DFT results

compound & space group & system & method & result & observed \\
\hline
RuO2 & P42/mnm & -3.6% biaxial strain in the (001) plane & revTPSS & electronic density of states near the Fermi level (within about 0.2 eV) 0.455 states/eV per atom & - \\
monoclinic SrCr$_{2}$F$_{8}$ & C2/m, no. 12 & - & PBE+U & largest atomic spin magnetic moment 2.920 Bohr magnetons & - \\
MgZnO2 & R-3m & +2% uniaxial strain along [0001] & DFT-PBEsol & theoretical smallest direct gap 2.079 eV & MgZnO2 (alloy, P63mc): band gap 4.5 eV (film) \\
orthorhombic Ba$_{2}$TiSnO$_{6}$ & Pmm2, no. 25 & - & DFT-PBE & lattice parameter along the a axis 4.098 Å; b-axis length 8.140 Å; c lattice constant 4.179 Å; density ρ 6.399 g/cm^3; nearest-neighbor distance averaged over all atoms 2.147 Å; shortest Ti–X distance (X in the first shell) 1.816 Å & - \\